Simulation summary

Formula  Symmetry  System  Functional  Remark  Result  experimental value
Sn2W2Se5Te3  P3m1  -  DFT-LDA  doubtful: it includes the strain energy of another functional's geometry  formation energy -0.1 eV/atom  -
InGaAl2Sb4  P3m1  -3% biaxial strain in the (0001) plane, other dimensions held  DFT (PBEsol)  doubtful  energy relative to the unstrained cell 22.14 meV/atom  -
Li2Ta2P3Cl3  Amm2, no. 38  -  r2SCAN meta-GGA  -  density of states within about 0.2 eV of the Fermi level 0.341 states/eV per atom  -
LaAuCdCu  F-43m, no. 216  -  DFT (PBE)  -  volume 22 Å³/atom  -
rock-salt LiCl  Fm-3m  -  SevenNet-0 (machine-learned potential)  -  longitudinal speed of sound in a polycrystal 5.873 km/s; transverse speed of sound in a polycrystal 3.276 km/s; elastic Debye temperature 422.8 K  longitudinal speed of sound = 5.273 km/s (rock salt, 295 K, Hill average of measured single-crystal constants, ultrasonic pulse), transverse speed of sound = 3.06 km/s (at 298 K), Debye temperature = 422 K
ordered In0.75Ga0.25Se0.5S0.5  P3m1, no. 156  P = 1.5 GPa  PBE+D3(BJ)  -  lowest optical phonon at the zone centre (negative if imaginary) 26.06 cm⁻¹  -
InGaO3  R32  -2.4% biaxial strain in the (0001) plane  DFT (PBE)  -  electron effective mass 0.18 m_e  -
orthorhombic zinc silicon nitride  -  +1% [100] uniaxial strain  r2SCAN meta-GGA  -  volume 10 Å³/atom  -
ordered In0.5Al1.5O3  Cm, no. 8  -  vdW-DF  -  electron effective mass 0.36 m_e  -
InAlO3  R3c, no. 161  -  HSE06 hybrid DFT  -  theoretical band gap 3.9 eV  -
ZnSnSi2O7  C2, no. 5  -  DFT (PBEsol)  -  theoretical band gap 3.1 eV  -
NbZrTi2Si4  Pmmm  +2.4% uniaxial strain along [001], other dimensions held  DFT (PBEsol)  -  density of states within about 0.2 eV of the Fermi level 0.541 states/eV per atom; energy relative to the unstrained cell 6.356 meV/atom; uniaxial stress, positive in tension 5.767 GPa  -
GeTiO4  Cmmm, no. 65  in the unit cell of GeSiO4  HSE06 hybrid DFT  -  theoretical smallest direct gap 3.220 eV  -
ordered Ba0.5Sr0.5Hg5  P6/mmm, no. 191  -  PET-OMAD-S (machine-learned potential)  -  formation energy -0.3 eV/atom  -
ordered NiGe0.5Si0.5  Pmn21, no. 31  biaxially strained by -2% in the (001) plane  DFT-LDA  -  density of states within about 0.2 eV of the Fermi level 0.310 states/eV per atom  -
ordered Sn0.2Ge0.4Si0.4  R3m, no. 160  -  GFN1-xTB (tight binding)  without LO-TO splitting  highest zone-center phonon 378 cm-1  -
ordered Zn0.5Hg0.5S0.5Se0.5  Pmm2, no. 25  biaxially strained by -1.5% in the (001) plane  HSE06 hybrid DFT  -  theoretical band gap 1.1 eV  -
Ta2AlC MAX phase  P63/mmc, no. 194  -  DFT (PBEsol)  -  formation energy -0.6 eV/atom  -
ordered Ta0.5Nb0.5O2  Cmmm, no. 65  P = 2.5 GPa  r2SCAN meta-GGA  -  density of states within about 0.2 eV of the Fermi level 0.447 states/eV per atom  -
scandium tantalate  Pnc2, no. 30  -  SevenNet-l3i5 (machine-learned potential)  -  shear modulus (Hill average) 67.28 GPa; Young's modulus (Hill average) 177.3 GPa; Poisson's ratio (Hill average) 0.318; longitudinal speed of sound in a polycrystal 6.129 km/s; transverse speed of sound in a polycrystal 3.168 km/s; elastic Debye temperature 461.6 K  -
Co3Ni3P2As4  Cm  -0.8% biaxial strain in the (010) plane  MACE-MPA-0 (machine-learned potential)  -  energy relative to the unstrained cell 0.834 meV/atom; mean in-plane stress, positive in tension -1.294 GPa  -
PbCdSeTe  R3m  -0.8% uniaxial strain along [0001]  AM05  doubtful: the gap is so narrow that the bands may be crossed or inverted  theoretical smallest direct gap 0.793 eV  -
Ir4ZrGa3  Im-3m, no. 229  -  DFT (PBEsol)  -  density 15.12 g/cm³; mean distance to the nearest neighbour 2.672 Å; lattice constant a 6.170 Å; mean distance from the Zr site to its 8 nearest neighbours 2.672 Å  -
TiTaCN  P4/mmm, no. 123  -  WC  -  volume 10 Å³/atom  -
Ga2AlP3  P3m1  -  DFT-LDA  without LO-TO splitting  highest zone-center phonon 445 cm-1  -
bismuth phosphide  P-6m2, no. 187  -  HSE06 hybrid DFT  -  theoretical band gap 0.0 eV  -
CuAu-ordered GaAs0.5P0.5  P-4m2, no. 115  -  revPBE  -  theoretical smallest direct gap 1.173 eV  GaAs0.5P0.5 (alloy, F-43m): smallest direct gap = 2.04 eV (polycrystal, 1e+17 carriers per cm³, 300 K, electroreflectance)
TiRuO4  Pmn21, no. 31  -1.5% [001] uniaxial strain  DFT (PBEsol)  -  largest spin moment on one atom 0.036 μB; energy relative to the unstrained cell 0.841 meV/atom; uniaxial stress, positive in tension -1.496 GPa  -
ordered In0.4Al0.6As  C2, no. 5  -  PBE0@PBE  -  theoretical smallest direct gap 2.380 eV  -
β-germanium(IV) nitride  P63/m, no. 176  biaxially strained by +1% in the (0001) plane  PET-OMAD-S (machine-learned potential)  -  energy relative to the unstrained cell 3.061 meV/atom; mean in-plane stress, positive in tension 3.912 GPa  -
GaBSb2  P3m1  -  revPBE  -  density of states within about 0.2 eV of the Fermi level 0.073 states/eV per atom  -
zirconium(IV) sulfide  -  sheet, uniaxially strained in-plane by +2.4%, normal to a shortest lattice vector  DFT-LDA  -  electron affinity 5.4 eV  -